MS2 run on CaI2 (space group P-3m1) finished: formation energy = -1.71 eV per atom; vs observed: formation enthalpy = -533.5 kJ/mol (single crystal, 298 K)
HSEsol run on Na₂In₂GeS₆ (space group Cc, no. 9) finished: formation energy = -0.87 eV per atom
r2SCAN+D4 run on V2AlC MAX phase (space group P63/mmc) finished: formation energy = -0.61 eV per atom; vs observed: formation enthalpy = -188 kJ/mol (give or take 0.037, at 298 K, from a reaction's equilibrium temperature)
revPBE+D3 run on LiV₃O₈ (space group P2₁/m, no. 11) finished: formation energy = -2.16 eV per atom
HSE06, corrected for spin-orbit coupling run on Cs₂W₃O₉(TeO₃) (space group P6₃, no. 173) finished: formation energy = -1.99 eV per atom
optB88-vdW run on KH3Se2O6 (space group Pbcn) finished: formation energy = -1.13 eV per atom; vs observed: formation enthalpy = -1329.1 kJ/mol, or -1.1479 eV/atom (polycrystal, 298.15 K, solution calorimetry)
PBE0 run on B2 MgAg finished: formation energy = -0.23 eV per atom; vs observed: formation enthalpy = -36.9 kJ/mol (at 273 K, by solution calorimetry)
rVV10 run on C15 YFe₂ finished: formation energy = -0.08 eV per atom
PBE+D3 run on FeSO₄ (space group Pnma, no. 62) (remark: D3 may have made this false) finished: formation energy = -1.26 eV per atom; vs observed: FeSO4 (phase not stated): formation enthalpy = -928 kJ/mol (298 K)
DFT-HSE06 run on Tl₄CdI₆ (space group P4/mnc, no. 128) finished: formation energy = -0.74 eV per atom
revPBE run on L12 ThRh₃ finished: formation energy = -0.70 eV per atom; vs observed: formation enthalpy = -241 kJ/mol (high-temperature direct synthesis calorimetry)
PBE0 run on monoclinic MoO2 (space group P21/c) finished: formation energy = -1.92 eV per atom; vs observed: formation enthalpy = -140 kcal/mol, or -2.02 eV/atom
rVV10 run on CrB-type ZrPt finished: formation energy = -1.07 eV per atom; vs observed: formation enthalpy = -190 kJ/mol
BLYP run on α′-NaV₂O₅ finished: formation energy = -2.51 eV per atom
DFT-PBE run on half-Heusler TiNiSb finished: formation energy = -0.49 eV per atom
SCAN run on tetragonal Na₃SbS₄ (space group P4̄2₁c, no. 114) finished: formation energy = -0.92 eV per atom
HSEsol run on tetragonal Fe₂B (space group I4/mcm, no. 140) finished: formation energy = -0.20 eV per atom; vs observed: formation enthalpy = -71.13 kJ/mol (298 K)
DFT-PBE run on vulcanite CuTe (space group Pmmn, no. 59) finished: formation energy = -0.06 eV per atom; vs observed: formation enthalpy = -23.6 kJ/mol (powder, 298 K, emf)
AM05 run on FeB-type LaSi (space group Pnma, no. 62) finished: formation energy = -0.78 eV per atom; vs observed: formation enthalpy = -130 kJ/mol (298 K)
PBE+U run on α-MoO₃ (space group Pnma, no. 62) (remark: it relaxed far from the starting structure) finished: formation energy = -1.90 eV per atom; vs observed: formation enthalpy = -737 kJ/mol
LAK run on OsSb2 (space group Pnnm) finished: formation energy = 0.01 eV per atom; vs observed: formation enthalpy = -22.2 kJ/mol (powder, high-temperature direct synthesis calorimetry)
DFT-r2SCAN run on CaZnOS (space group P6₃mc, no. 186) finished: formation energy = -2.10 eV per atom
r2SCAN+D3 run on Ca₁₂Al₁₄O₃₃ (space group I4̄, no. 82) finished: formation energy = -3.32 eV per atom; vs observed: Ca12Al14O33 (I-43d): formation enthalpy = -19414 kJ/mol, or -3.4104 eV/atom (298 K)
r2SCAN+D4 run on MnPSe3 (space group R-3) finished: formation energy = -0.52 eV per atom
rev-vdW-DF2 run on WAl₄ (space group Cm, no. 8) finished: formation energy = -0.15 eV per atom
revPBE run on Yb-211 (BaYb₂CuO₅) finished: formation energy = -2.18 eV per atom
HSE06+D3 run on C15 YbAl₂ finished: formation energy = -0.42 eV per atom
revPBE+D3 run on rhombohedral AgTaO₃ (space group R3c, no. 161) finished: formation energy = -1.89 eV per atom
RPBE run on half-Heusler HfCoSb (space group F-43m) finished: formation energy = -0.64 eV per atom
optB88-vdW run on perovskite KZnF3 (space group Pm-3m) finished: formation energy = -2.77 eV per atom
r2SCAN-L run on paraelectric SbSI (space group Pnma) finished: formation energy = -0.36 eV per atom; vs observed: SbSI (phase not stated): formation enthalpy = -25.4 kcal/mol (vapour pressure measurement)
LAK run on LuFe2O4 (space group R-3m) finished: formation energy = -2.44 eV per atom